Calculated properties

According to DD-r²SCANH with spin-orbit coupling, orthorhombic GaAgTeSe (#24) has an excess of the least direct gap over the band gap by DD-r2SCANH of 0.00 eV.
At the r²SCAN+U level, monoclinic Ca3Ni4MnS8O32 (#12) shows a density of 3.42 g/cm³ and an energy above competing phases of 15 meV/atom.
At the r2SCAN level, YScO3 (Ibca) shows a formation energy of -3.83 eV/atom.
At the r2SCAN level, hexagonal InCu5 (#189) shows a shear modulus of 37 GPa and a Young's modulus of 101 GPa.
At the r²SCAN+U level, BaV2O6 (C222) shows a density of 3.92 g/cm³ and an energy above competing phases of -11 meV/atom.
At the r2SCAN level, orthorhombic BaSiN2 (#64) shows a volume of 15.2 Å³/atom. Experimentally, BaSiN2 (Cmce) has a volume of 15.09 Å³/atom (150 K, diffraction).
At the r²SCAN+rVV10 level, trigonal Ge3Te2S (#164) shows a density of 5.89 g/cm³, an energy above competing phases of 101 meV/atom and a cohesive energy of 3.42 eV/atom.
According to HSE06, SnTe (R3m) has a calculated least direct gap of 0.49 eV and a calculated band gap with spin-orbit coupling of 0.36 eV. In the lab, SnTe (Fm-3m) shows a band gap of 0.2 eV. In the lab, SnTe (NaCl type, Fm-3m) shows a band gap of 0.18 eV (300 K).
At the r2SCAN level, ErPtAs (P63/mmc) (remark: 4f moments left out) shows a magnetic moment of 0.00 μB/atom.
According to r2SCAN, the (110) facet of cubic Co6Sc12Te (#204) has a work function of 3.47 eV.
At the r2SCAN level, hexagonal Sc3PbN2 (#194) shows a magnetic moment of 0.00 μB/atom.
According to r2SCAN, orthorhombic Ir3Ta2B5 (#44) has a density of 15.04 g/cm³, an energy above competing phases of 55 meV/atom, a cohesive energy of 7.36 eV/atom and a states at Fermi level of 0.25 per eV per atom.
According to PBEsol, the (201) facet of cubic BiPtSb (#198) has a surface energy of 0.85 J/m2.
At the G0W0 from r²SCAN (with r²SCAN's spin-orbit coupling added) level, monoclinic NaSbI4 (#12) shows a calculated least direct gap by G0W0 with spin-orbit coupling of 2.38 eV and a calculated excess of the least direct gap over the band gap by G0W0 with spin-orbit coupling of 0.06 eV.
According to r2SCAN, tetragonal barium magnesium disilicate (Ba2MgSi2O7) (#113) has a bulk modulus of 90 GPa. When Ba2MgSi2O7 (C2/c) is measured, the bulk modulus is 85 GPa (high-pressure synchrotron X-ray diffraction).
According to r²SCAN+rVV10, rutile (titanium dioxide) (NM calculation) has a formation energy of -3.39 eV/atom. As measured, TiO2 (rutile, P42/mnm) has a formation enthalpy of -944 kJ/mol (298 K).